Calculated properties

We ran HSE06 hybrid DFT on RuPt₄NiAl₄ in Amm2 and found that its V/N is 14.5 Å3/atom.

We ran rVV10 on AuSnBi in R-3m and found that its V/N is 30.0 Å3/atom.

When Pd₂BiTe₃ in P-3m1 is calculated with HSE06 hybrid DFT, the V/N is 25.3 Å3/atom.

When CuAgTlAlS₄ in I-4 is calculated with DFT (PBEsol), the V/N is 21.2 Å3/atom.

We ran MACE-MPA-0 (machine-learned potential) on Mo2IrGe2 in P4/mbm and found that its V/N is 15.2 Å3/atom.

When Co₃Ga₂In₂ in R-3m is calculated with r2SCAN meta-GGA, the V/N is 14.8 Å3/atom.

Experiment gives TaNi2 (I4/mmm) a volume of 13.11 Å³/atom (diffraction). We ran DFT (PBEsol) on TaNi₂ in Fd-3m and found that its V/N is 12.5 Å3/atom.

We ran DFT (PBEsol) on Ca₈Mg₅Zn in Cmmm and found that its V/N is 31.1 Å3/atom.